Computed values

hexagonal Nb3Te4 [P63/m], biaxial ε_∥ = +1%, (0001) plane by SevenNet-l3i5 (machine-learned potential) → strain energy E_s 1.076 meV atom⁻¹, direction-averaged in-plane stress σ_ip (positive for tension) 0.643 GPa
cubic PbCdNa2 [F-43m] by r²SCAN → atomic volume 25 Å3/atom; vs expt.: volume 25.22 Å³/atom (diffraction)